DFT results

Task: estimate the r2SCAN+rVV10 result for BaSr3In2O6Cl2 (space group Cmm2).
Answer: bulk modulus B_0 83 GPa

Q: What does DFT-r2SCAN give for Sc3W8N16 (space group R-3m)?
A: The ρ is 11.06 g/cm³, the formation energy with respect to competing phases is 36 meV per atom, the cohesive energy is 6.51 eV atom⁻¹ and the electronic DOS g(E_F) is 0.22 per eV per atom.

Q: What does DFT-r2SCAN give for YSc2Si2 (space group I4/mmm)?
A: The atomic volume is 21 Å^3/atom.

Task: estimate the r2SCAN with the RPA's correction result for YAu2 (space group I4/mmm).
Answer: average E_f of a set of vacancies after RPA correction 1.73 eV

Q: What does r2SCAN+rVV10 give for Ti2GeSe (space group Pmma)?
A: The net magnetic moment μ is 0.0 μB/atom.

Q: What does DFT-r2SCAN give for Ag12RhWO8(PO4)2 (space group F23)?
A: The net magnetic moment μ is 0.2 μB/atom.

Task: estimate the DFT-r2SCAN result for Co5Ga4Sb2 (space group C2/m).
Answer: atomic volume 15 Å^3/atom

Q: What does r2SCANh give for GdAg24AlRh6F48 (space group P-1) (remark: the magnetic order is undecided)?
A: The largest site-resolved magnetic moment is 6.85 Bohr magnetons and the J_s is 0.07 T.

Q: What does DFT-PBEsol give for Sc3ZrC3 (space group I4_132)?
A: The atomic volume is 15 Å^3/atom.

Task: estimate the the study of doping limits (r2SCAN, against HSE06's band edges) result for Li3CuGa4S8 (space group P-4).
Answer: p-type pinning energy relative to the VBM 0.33 eV and n-type doping limit below the CBM 1.10 eV

Task: estimate the DFT-r2SCAN result for Sc2Re3Al (space group P6_3/mmc).
Answer: ρ 10.97 g/cm³, formation energy with respect to competing phases -5 meV per atom, cohesive energy 6.15 eV atom⁻¹ and electronic DOS g(E_F) 0.62 per eV per atom

Q: What does optB86b-vdW give for AlNbF8 (space group P-1)?
A: The calculated E_gap is 5.3 eV.

Task: estimate the DFT-r2SCAN result for La3CmW6O24 (space group P1).
Answer: shear modulus 31 GPa and modulus of elasticity in tension 80 GPa

Task: estimate the DFT-r2SCAN result for ZnGa5TiN7(1 -1 1) (space group P1).
Answer: surface energy σ 2.1 J/m²

Q: What does DFT-HSE06 give for Al3SbP2 (space group P-42_1m)?
A: The calculated minimum vertical gap between the valence and conduction bands is 1.48 eV and the calculated band gap including spin-orbit coupling is 1.32 eV.

Task: estimate the r2SCAN+rVV10 result for ordered Ge0.75Si0.25Te (space group R-3m).
Answer: heat of formation 0.0 eV atom⁻¹

Task: estimate the DFT-r2SCAN result for BaZnGe (space group P-6m2).
Answer: atomic volume 27 Å^3/atom
Measurements on BaZnGe (P63/mmc) find a volume of 27.68 Å³/atom (diffraction).

Task: estimate the DFT-r2SCAN result for ZnAl2SnN4 (space group I-4).
Answer: heat of formation -0.8 eV atom⁻¹

Task: estimate the DFT-r2SCAN result for Mn5Si2 (space group P4_12_12).
Answer: ρ 6.14 g/cm³, formation energy with respect to competing phases 74 meV per atom, cohesive energy 3.88 eV atom⁻¹ and electronic DOS g(E_F) 0.62 per eV per atom
Experiment gives it a density of 6.353 g/cm³ (low-temperature, Mn5Si2 type).

Q: What does r2SCAN+DMFT at 600 K with a fixed double counting give for Co4IrPt4 (space group Cmcm) (double counting: fixed, kelvin: 600)?
A: The smaller of the magnetic-ion shares of the valence and conduction band edge states in DMFT, taken as 0 when no gap exists or a wide band sets it is 0.00 %.

Q: What does DFT-PBEsol give for VNi2Be(10-10) (space group P6_3/mmc) (non-spin-polarized)?
A: The vacuum work function is 4.4 eV.

Task: estimate the DFT-r2SCAN result for Hf2FeIr5B2(2 1 0) (space group P4/mbm).
Answer: surface energy σ 2.8 J/m²

Q: What does DFT-r2SCAN give for Pd5Sn8 (space group Pm-3m)?
A: The ρ is 8.79 g/cm³, the cohesive energy is 3.88 eV atom⁻¹ and the electronic DOS g(E_F) is 0.392 per eV per atom.

Q: What does DFT-r2SCAN give for the (10-11) surface of HfCu2 (space group P6/mmm)?
A: The vacuum work function is 4.2 eV.

Task: estimate the the study of adsorption in BEEF-vdW (on RPBE's structures) result for Pt4SnSb3(10-10) (space group P6_3/mmc) (slab: large).
Answer: standard deviation of the hydrogen adsorption energy over the BEEF-vdW ensemble 0.14 eV, BEEF-vdW uncertainty in the adsorption energy of CO 0.15 eV and standard deviation of E_ads(H) − E_ads(CO) over the BEEF-vdW ensemble 0.09 eV

Q: What does DFT-r2SCAN give for LaMoO4 (space group Cmc21)?
A: The atomic volume is 13 Å^3/atom.

Task: estimate the r2SCAN+rVV10 result for Hg3Cd8RuTe8Se4 (space group Cm).
Answer: ρ 6.32 g/cm³, formation energy with respect to competing phases 150 meV per atom and cohesive energy 2.42 eV atom⁻¹

Task: estimate the DFT-PBEsol result for Ca3Ga3Ge2SbO14(11-21) (space group P321).
Answer: surface energy σ 1.0 J/m²

Task: estimate the DFT-r2SCAN result for the (11-20) surface of Ta8Os3Ir5Be3Al3Sn5 (space group R3m).
Answer: vacuum work function 4.5 eV

Q: What does r2SCAN+rVV10 give for CaMgCdTe3 (space group Cc)?
A: The calculated E_gap is 2.6 eV.

Q: What does DFT-r2SCAN give for LaSn (space group Pnma)?
A: The atomic volume is 32 Å^3/atom.

Task: estimate the DFT-r2SCAN result for Pd2Sc2Se3 (space group R-3m).
Answer: net magnetic moment μ 0.0 μB/atom